Calculated properties

HISS+SOC gives HgCu2SiSe2Te2 (space group #5) a volume of 25.0 Å³ per atom.
optPBE-vdW gives La4S2TeSeH4 (space group #12) an energy of formation of -1.60 eV per atom.
r²SCAN predicts that Zn2MgO3 (space group #139) ((001) in-plane biaxial strain of +1.5%) has a strain normal to the (001) plane of -1.397 %.
GGA-PBEsol gives TiTa2C3 (space group #139) a bulk modulus of 319 GPa.
B3PW91 predicts that MgSnO3 (magnesium metastannate) (space group #155) has a computed smallest direct gap of 4.401 eV.
GGA-PBEsol predicts that Ga2MnBaGe (space group #123) has a lowest optical phonon at the zone centre (negative if imaginary) of 101.3 cm⁻¹.
HSE06+D3(BJ) predicts that Ga4TeSeS2 (space group #8) ((100) in-plane biaxial strain of +1%) (remark: without LO-TO splitting) has a top optical phonon of 347 cm⁻¹.
Stillinger-Weber (force field) predicts that ZnHg2TeSSe (space group P21) has a volume of 26.9 Å³ per atom.
DFT-LDA gives Pd2Si3 (space group P63/mmc) (on the lattice of Ni2Si3) a computed band gap of 0.00 eV.
HSE predicts that AlTi4N2S (space group #187) has an energy of formation of -1.46 eV per atom.
GGA-PBEsol predicts that MoNb3C2N2 (space group #25) has an elastic Debye temperature of 629.6 K.
rSCAN predicts that zirconium sulfocarbide MAX phase (space group #194) has a density of states within about 0.2 eV of the Fermi level of 0.213 states/eV per atom.
r²SCAN+rVV10 gives Sn2S2SeTe (space group #156) a volume of 26.1 Å³ per atom.
Measurements on Zr3GeO8 (I-42m) find a volume of 10.91 Å³/atom (diffraction). PET-MAD-S 1.6 (machine-learned potential) gives Zr3GeO8 (space group #12) a volume of 11.9 Å³ per atom.
PET-OMat-S (machine-learned potential) predicts that GaNiAu2 (space group #123) (in the unit cell of Ir2NiGa) has a lowest optical phonon at the zone centre (negative if imaginary) of -37.58 cm⁻¹.
GGA-PBEsol predicts that Au2Pd4MnMgN2 (space group #139) (remark: not the ground state) has a net moment of 0.34 μB per atom.